formula, space group, case, theory, remark, result, measured
B3 magnesium monoxide, -, -, DFT (LDA), without LO-TO splitting, highest Γ-point phonon frequency 522 cm⁻¹, "MgO (rocksalt, Fm-3m): highest zone-centre phonon = 401 cm⁻¹ (powder, IR absorption)"
Hf2RuCu, Fm-3m, -0.8% uniaxial strain along [110], PET-OMAD-S (machine-learned potential), without LO-TO splitting, highest Γ-point phonon frequency 159 cm⁻¹, -
ordered AgBr0.5Cl0.5, Cmmm, -, DD-r²SCANH, -, calculated lowest direct band-gap energy E_dir 3.589 eV, -
MgZr2Rh, P4mm, at 6 GPa, LAK, -, density of electronic states g(E) within roughly 0.2 eV on either side of the Fermi level 0.451 states/eV per atom; mean Fermi speed 4.222 10⁵ m/s, -
SnGe3, P3m1, -2% uniaxial strain along [11-20], DFT (LDA), -, density of electronic states g(E) within roughly 0.2 eV on either side of the Fermi level 0.100 states/eV per atom; E(ε) − E(0) 3.206 meV/atom; uniaxial normal stress (compression negative) -2.020 GPa, -
Ta2NbCN2, Ama2, -, SevenNet-l3i5 (machine-learned potential), -, volume per atom 11.8 Å³ per atom, -
BaCdH2O2At2, Cm, -, PET-MAD-S 1.6+D3(BJ) (machine-learned potential), -, "G_VRH 6.98 GPa; modulus of elasticity (Hill average) 18.73 GPa; Poisson's ratio from the Hill-averaged bulk and shear moduli 0.342; longitudinal acoustic velocity (polycrystalline average) 2.225 km s⁻¹; speed of sound (shear waves, polycrystal) 1.089 km s⁻¹; Debye temperature (elastic) 124.8 K", -
gallium(II) oxide, Imm2, +0.5% uniaxial strain along [010], revPBE0, -, calculated electronic band gap 3.56 eV, -
ScLiZnAl, F-43m, -, DFT-HSE06, -, "elastic modulus C44 66.40 GPa; Poisson's ratio from the Hill-averaged bulk and shear moduli 0.216; longitudinal acoustic velocity (polycrystalline average) 6.084 km s⁻¹; speed of sound (shear waves, polycrystal) 3.663 km s⁻¹; Debye temperature (elastic) 476.2 K", -
Li2PdF3Br, Amm2, -, DFT-HSE06, "doubtful: a missing or small moment may come from starting with too little spin, or none", density of electronic states g(E) within roughly 0.2 eV on either side of the Fermi level 0.244 states/eV per atom, -
V2MoRu, P4/mmm, -, DFT-PBEsol, without LO-TO splitting, highest Γ-point phonon frequency 301 cm⁻¹, -
In2AlN3, I-4m2, -0.75% biaxial strain in the (001) plane, evGW0@PBEsol, -, calculated electronic band gap 1.21 eV, -